Simulation summary

At the DFT (PBE) level, tetragonal zircon BiVO4 (#141) (+2.4% uniaxial strain along [110], other dimensions held) shows a lowest optical phonon at the zone centre (negative if imaginary) of 39.51 cm⁻¹, a mean electronic relative permittivity of 5.599 and a long-wavelength refractive index (mean over directions) of 2.366. Experiment gives unstrained BiVO4 (phase not stated) a refractive index of 2.45 (at 670 nm, mean index).
According to DFT (r2SCAN), Cu2FeTiSe4 (#121) has a density of 5.173 g/cm³, a mean distance to the nearest neighbour of 2.418 Å, a lattice constant a of 5.645 Å and a mean distance from the Ti site to its 4 nearest neighbours of 2.423 Å.
At the MACE-MPA-0 (machine-learned potential) level, SrPbRu2O6 (#38) (remark: without LO-TO splitting) shows a highest zone-center phonon frequency of 511 cm-1.
At the MACE-MPA-0+D3(BJ) (machine-learned potential) level, ScAlO3 (#161) shows a volume of 9.8 Å³/atom. When ScAlO3 (Pnma) is measured, the volume is 9.30 Å³/atom (293 K, diffraction).
At the DFT (PBE) level, TaMo (R-3m) (remark: doubtful: it includes the strain energy of another functional's geometry) shows a formation energy of 0.25 eV/atom.
According to DFT (PBE), 1T-HfS2 (#164) has a calculated band gap of 0.85 eV. Measurements on HfS2 (P-3m1) find a band gap of 1.96 eV (indirect).
According to DFT (r2SCAN), Sc4InN5 (Immm) (+1.2% uniaxial strain along [001]) has a hole mass (harmonic mean over directions) of 0.469 m_e, an energy relative to the unstrained cell of 1.723 meV/atom and a uniaxial stress, positive in tension of 4.170 GPa.
According to DFT (PBEsol), NiCo3Si8 (#65) has a volume of 12.6 Å³/atom.
According to PET-OMat-S (machine-learned potential), Ti4MoC5 (R-3m) has a formation energy of -0.73 eV/atom.
At the HSE06@PBE level, Mg2Si (Fm-3m) shows a calculated band gap of 0.61 eV. In experiments on it, the band gap is 0.78 eV (0 K).
According to DFT (PBEsol), ordered In0.5Al0.5P0.75As0.25 (#6) has a density of 3.998 g/cm³, a mean distance to the nearest neighbour of 2.433 Å, a lattice constant a of 6.999 Å, a lattice constant b of 4.044 Å, a lattice constant c of 7.021 Å and a β of the conventional cell of 109.4 °.
According to DFT (PBE), WMoCo6 (P-6m2) has a density of states within about 0.2 eV of the Fermi level of 0.720 states/eV per atom, a spin polarisation near the Fermi level of -7.53 % and a largest spin moment on one atom of 0.367 μB.
According to DFT-LDA, 2H-MoTe2 (#194) (remark: without LO-TO splitting) has a highest zone-center phonon frequency of 295 cm-1. In the lab, it shows a highest zone-centre phonon of 290 cm⁻¹ (micro-Raman).
According to DFT (PBEsol), PbVO3 (#99) (+1.6% biaxial strain in the (110) plane) has a density of states within about 0.2 eV of the Fermi level of 0.337 states/eV per atom, a spin polarisation near the Fermi level of 99.98 %, a largest spin moment on one atom of 0.965 μB, an energy relative to the unstrained cell of 2.430 meV/atom and a mean in-plane stress, positive in tension of 2.365 GPa.
At the HSE06@PBE level, Lu2Se3 (R-3c) (on the lattice of Lu2S3) shows a calculated band gap of 2.46 eV.
According to revPBE, InGaO3 (#8) (+2% uniaxial strain along [010]) has a mean electron effective mass of 0.19 m_e.
At the PET-OMAD-S (machine-learned potential) level, rock-salt InN (#225) (remark: without LO-TO splitting) shows a highest zone-center phonon frequency of 296 cm-1. As measured, InN (F-43m) has a highest zone-centre phonon of 457 cm⁻¹ (film, Raman scattering).
At the DFT (PBEsol) level, HfNb3O8 (#65) (+1.6% uniaxial strain along [100], other dimensions held) shows a density of states within about 0.4 eV of the Fermi level of 0.550 states/eV per atom, an energy relative to the unstrained cell of 4.174 meV/atom and a uniaxial stress, positive in tension of 7.413 GPa.
At the DFT-LDA level, cubic perovskite PbTiO3 shows a calculated smallest direct gap of 1.513 eV.
According to DFT (PBEsol), WP (#194) has a density of states within about 0.2 eV of the Fermi level of 0.932 states/eV per atom and an energy relative to the WC type structure of 760.7 meV/atom.
At the DFT (PBE) level, a freestanding sheet of ordered Hf0.5Zr0.5Si0.5Ge0.5Te4 (+1% uniaxial strain along a shortest lattice vector) shows a hole mass (harmonic mean over directions) of 0.214 m_e, an energy relative to the unstrained cell of 0.731 meV/atom and a uniaxial stress, positive in tension of 0.633 N/m.
At the MACE-MPA-0 (machine-learned potential) level, ordered ScIn0.5Al0.5O3 (#146) (at 2 GPa) shows a volume of 11.3 Å³/atom.
According to PET-OMat-S (machine-learned potential), La2FeScO6 (#148) (-1.5% uniaxial strain along [0001]) has a volume of 12.6 Å³/atom.
At the DFT (r2SCAN) level, CuPt-ordered Ga0.5Al0.5As (#160) shows a lowest optical phonon at the zone centre (negative if imaginary) of 68.60 cm⁻¹.